Computed values

[DFT-r2SCAN] Ga18TaTi6Zn3 in P4mm, tetragonal: total magnetic moment per atom = 0.00 μB/atom
[DFT-r2SCAN] Au2CdPt2 in R-3m, rhombohedral: bulk modulus B = 176 GPa
[DFT-HSE06] AsCdInTe in Pmn21, orthorhombic: calculated lowest direct bandgap = 0.82 eV, calculated Eg (with SOC) = 0.61 eV
[DFT-r2SCAN] Ag3As2O6 in P63/mcm: total magnetic moment per atom = 0.00 μB/atom
[DFT-r2SCAN] Na3Pd13Si2 in P4/mmm, (115) surface: surface energy σ = 1.17 J/m²
[DFT-r2SCAN] Al4BaRh in Pmma, orthorhombic: enthalpy of formation = -0.58 eV atom⁻¹
[DFT-r2SCAN] B4HfNb3Re2 in Amm2, orthorhombic: volume = 12.2 Å³ per atom
[r2SCAN+rVV10] ordered Sc0.125Al0.875N in Cm, monoclinic: volume = 10.8 Å³ per atom
[r2SCAN+U, scaled to measurement] Ca3Ta2O8 in I41/a: Mn²⁺ luminescence energy from r2SCAN+U = 2.39 eV
[DFT-r2SCAN] O6Rh3Sr in Cmcm, orthorhombic: bulk modulus B = 107 GPa
[DFT-r2SCAN] Ba5F21Mo4O8Sb in P1, triclinic: volume = 15.0 Å³ per atom
[r2SCAN+rVV10] AsSn2Te in R-3m, rhombohedral: enthalpy of formation = -0.09 eV atom⁻¹
[r2SCAN+rVV10] Hg7SnAs4I6 in P213: mass per unit volume = 7.49 g/cm^3, energy relative to competing phases = -18 meV atom⁻¹, cohesion energy = 1.90 eV atom⁻¹
[vdW-DF-cx] BCsP4Si3 in C2/m, monoclinic: volume = 22.6 Å³ per atom
[DFT-r2SCAN] Ag8Au2Br30Te5 in P-1, triclinic: total magnetic moment per atom = 0.00 μB/atom
[DFT-r2SCAN] FeCo2Pt6 in P-31m: mass per unit volume = 17.38 g/cm^3, energy relative to competing phases = 53 meV atom⁻¹, cohesion energy = 5.53 eV atom⁻¹, total density of states (TDOS) at EF = 0.79 per eV per atom
[DFT-r2SCAN] LiNa14(310) surface in I4/m, tetragonal: surface energy σ = 0.24 J/m²
[HSE06+D3] Ba4LaAsS4 in I4/m: total magnetic moment per atom = 0.00 μB/atom
[DFT-r2SCAN] C9CsNb12O6Ta6 in P-31m, trigonal: total magnetic moment per atom = 0.00 μB/atom
[DFT-r2SCAN] Mg2Pt23Ti3 in P4mm, tetragonal: total magnetic moment per atom = 0.00 μB/atom
[DFT-HSE06] Ti3O3N2 in C2/m: calculated lowest direct bandgap = 2.86 eV, mass per unit volume = 4.05 g/cm^3, energy relative to competing phases = 0 meV atom⁻¹
[DFT-r2SCAN] Sr5LaAlHf3Ge2O18 in C2: enthalpy of formation = -3.25 eV atom⁻¹
[DFT-r2SCAN] Al2CoGaO6(010) surface in Pc, monoclinic, spin polarization neglected: surface energy σ = 2.00 J/m²
[DFT-HSE06] Hf5O32Pb3Si8 in P-4m2, tetragonal: calculated band gap Eg = 3.11 eV
[DFT-r2SCAN] InGaAl2P4 in Pmn21: volume = 21.6 Å³ per atom
[DFT-r2SCAN] GePtZr in P-62m, hexagonal, He_i (remark: in a cell of 18 atoms): single-atom helium binding energy in the host = -3.14 eV, ΔV on adding one He atom = 7.2 Å3
[DFT-HSE06] In2O4Pd in Immm, orthorhombic: calculated lowest direct bandgap = 2.14 eV, calculated Eg (with SOC) = 1.11 eV
[DFT-HSE06] SnO2 in Pbca: calculated band gap Eg = 3.16 eV; vs expt.: SnO2 (P42/mnm): band gap = 3.6 eV (300 K, optical)
[DFT-r2SCAN] cubic N4Zr3: hydrogenic donor ionization energy ED = 3.2 meV, donor Bohr radius = 51.1 Å, static relative permittivity εr screening a point charge = 44.0
[DFT-r2SCAN] CoNb6O24Sc5 in P-1, triclinic: mass per unit volume = 4.91 g/cm^3, cohesion energy = 6.81 eV atom⁻¹
[DFT-r2SCAN] AlCu2Sr in R-3m, rhombohedral: bulk modulus B = 59 GPa
[r2SCAN+rVV10] K2ZnZrSe4 in Cm: modulus of elasticity in shear = 22 GPa, modulus of elasticity = 57 GPa